Simulation summary

When Ba2NBr [R-3m] is calculated with r²SCAN, on the structure from r²SCAN+rVV10, the high-frequency dielectric constant calculated with r2SCAN is 4.98.
When Fe2O5Sr2 [I4/mmm, no. 139] is calculated with r²SCAN+U, the calculated minimum direct band gap is 1.44 eV. As measured, Fe2O5Sr2 (Ima2) has a band gap of 2.0 eV (film, optical transmission edge).
When FeHfSb [F-43m, no. 216] is calculated with PBE, the heat of formation is -0.37 eV/atom.
When MgVSiO4 [Pnma] is calculated with r²SCAN, the calculated minimum direct band gap is 2.31 eV.
When Be2CsKO3 [C2/m, no. 12] is calculated with HSE06, the calculated minimum direct band gap is 3.51 eV.
We ran r²SCAN on NbI2Br2 [C2/m] and found that its clamped-ion permittivity ε_∞ computed with the r2SCAN functional is 6.85.
When Cl6CuFe [P2/m, no. 10] (pH: 7) is calculated with a Pourbaix diagram (r²SCAN+U, with tabulated energies of ions and oxides), the aqueous decomposition free energy ΔG_pbx at 1.23 V and pH 7 is 0.70 eV/atom, the atomic fraction lost to dissolution or gas evolution at pH 7 and 1.23 V (excluding O and H) is 75 % and the volume ratio of oxygen-containing solid products to the parent phase at pH 7 and 1.23 V is 0.2.
We ran HSE06 on Bi2O2PdS2 [Immm, no. 71] and found that its calculated minimum direct band gap is 2.21 eV and its D_calc is 8.10 g/cm³.
We ran r²SCAN on VFeAs2 [Pmc21] and found that its D_calc is 6.87 g/cm³, its ΔE vs. competing phases is 37 meV atom⁻¹, its energy of cohesion is 4.11 eV/atom and its electronic DOS g(E_F) is 0.40 per eV per atom.
We ran r²SCAN on Lu2NaO6Ru [P2_1/c, no. 14] and found that its magnetic moment is 0.00 Bohr magnetons per atom.
We ran r²SCAN+rVV10 on Ga2MgTe4 [I-42m, no. 121] and found that its D_calc is 5.05 g/cm³ and its energy of cohesion is 3.11 eV/atom.
When BaLa2Cr2TiO9 [P-3m1] is calculated with r²SCAN+U, the magnetic moment is 0.00 Bohr magnetons per atom.